DFT results

According to HSE06, Ag(BF4)F2 [P-1] has a theoretical direct gap Eg^dir of 2.07 eV and a theoretical band gap including spin-orbit coupling of 1.99 eV. According to r²SCAN, orthorhombic HfO2 (hafnia) [Pca21, No. 29] (spin-unpolarized) has a theoretical direct gap Eg^dir of 5.16 eV. Experiment gives HfO2 (monoclinic, P21/c) a smallest direct gap of 5.61 eV (powder, 300 K, diffuse reflectance). According to r²SCANh, orthorhombic Mg2AsN3 [Cmc21, No. 36] has a theoretical direct gap Eg^dir of 4.24 eV, a theoretical band gap including spin-orbit coupling of 4.09 eV, a mass per unit volume of 3.86 g/cc and an energy above the convex hull of competing phases of -145 meV atom⁻¹. According to HSE06, tetragonal Zn2PdO3 [P42/mmc, No. 131] has a theoretical direct gap Eg^dir of 2.44 eV, a theoretical band gap including spin-orbit coupling of 1.90 eV, a mass per unit volume of 6.51 g/cc and an energy above the convex hull of competing phases of 33 meV atom⁻¹.